## Ga8C4S2TeSe in Imm2
HISS results
calculated band gap: 0.00 eV

## C₄H₅BrClN₃ in P1̄, triclinic, ε_biax = +4.5% in the (001) plane, all other strains zero
HSE06+D3 results
calculated band gap: 3.71 eV

## Ti₂TaAl₃ in Cmmm, orthorhombic, -1.2% [100] uniaxial strain
DFT-r2SCAN results
calculated band gap: 0.00 eV

## Pb2LaNbO6 in C2/m
DFT-HSE06 results
calculated band gap: 3.12 eV

## Ag₃RuF₇ in Cm, monoclinic
DFT-PBEsol results
calculated band gap: 0.00 eV

## AgTeS2 in Pmn21, at 2 GPa
DFT-HSE06 results
calculated band gap: 0.00 eV

## Ti₆C₃N₂ in C2/m, monoclinic
DFT-r2SCAN results
calculated band gap: 0.00 eV

## Sn₃Br₄I₂ in P3̄m1, trigonal
ωB97X results
calculated band gap: 6.49 eV

## PtPd₃Ge₂Si₂ in P4mm, tetragonal
DFT (LDA) results
calculated band gap: 0.00 eV

## C₄Si in R3m, rhombohedral, +1.2% [0001] uniaxial strain
DFT-HSE06 results
calculated band gap: 2.24 eV

## SnTeS₄ in P1, triclinic
r2SCAN+D3(BJ) results
calculated band gap: 1.10 eV

## SnGa4S7 in Pc, -2% biaxial strain in the (001) plane
DFT-HSE06 results
calculated band gap: 3.43 eV
experimental value: unstrained SnGa4S7 (Pc): band gap = 3.1 eV

## IrCuO3 in C2/m
DFT-r2SCAN results
calculated band gap: 0.00 eV

## Sn₃Cd₂SeTe₄ in R3m, rhombohedral
DFT-HSE06 results
calculated band gap: 0.00 eV

## C₂I₄O₂Pt₂ in C2/c, monoclinic
sX-LDA results
calculated band gap: 2.10 eV

## Hf₄VC₂N₃ in I4mm, tetragonal
AM05 results
calculated band gap: 0.00 eV

## chalcopyrite MgGeAs₂, P = 2 GPa
DD-PBE0 results
calculated band gap: 1.38 eV

## C₄H₆N₆S₃ in C2/c, monoclinic
LMBJ results
calculated band gap: 2.42 eV

## Pb₂Zn₂SeTe₃ in P4̄m2, tetragonal, P = 6 GPa
DFT-HSE06 results
calculated band gap: 0.00 eV

## Ba₉Te₂SeC₉ in P6̄2m, hexagonal
DD-PBE0 results
calculated band gap: 1.60 eV

## ZrGa₂F₈ in C2/m, monoclinic
evGW@r2SCAN results
calculated band gap: 8.32 eV

## BaSrB₂F₁₀ in Imm2, orthorhombic
r2SCANh results
calculated band gap: 8.95 eV

## NbMnAs in P-62m
DFT-HSE06 results
remark: not the ground state
calculated band gap: 0.00 eV

## SrMg₂Au₂Pb₂ in R3̄m, rhombohedral, in the unit cell of SrMg₂Au₂Sn₂
DFT-HSE06 results
calculated band gap: 0.00 eV